Simulation summary

KZnAs in P63/mmc (+1% uniaxial strain along [0001]) was studied in PW91, where its computed lowest direct bandgap equals 0.397 eV. RuIrCuAl in P4mm was studied in PET-OMat-S (machine-learned potential), where its minimum optical phonon frequency ω_min at the Γ point (imaginary modes negative) equals 145.9 cm⁻¹. SrCa2NSb in P4/mmm was studied in PBEsol, where its enthalpy of formation equals -1.10 eV/atom. Within rSCAN, zinc-blende ZnSe is found to have a mean atomic volume of 22.6 A^3/atom. Experiment gives ZnSe (F-43m) a volume of 22.55 Å³/atom (diffraction). VCoSn in F-43m (in the NbCoSn lattice) was studied in LDA, where its total magnetic moment per atom equals 0.00 μB/atom. Within PBEsol, TaTiCo6 in P-6m2 is found to have a crystallographic density Dx of 10.69 g cm⁻³, an average nearest-neighbor distance ⟨dNN⟩ of 2.442 angstrom, a unit-cell edge length a of 5.065 angstrom, a cell parameter along the c axis of 4.071 angstrom and a mean bond length between the Ti site and its 12 nearest neighbours of 2.537 angstrom. AlGa3P4 in P-43m was studied in PBEsol, where its longitudinal wave speed cL in a polycrystal equals 6.437 km s⁻¹, its transverse sound velocity vt of the polycrystalline aggregate equals 3.712 km s⁻¹ and its θD from elastic constants equals 450.6 K. Within PBEsol, Ruddlesden-Popper Ba2ZrO4 in I4/mmm is found to have a computed electronic band gap of 2.99 eV.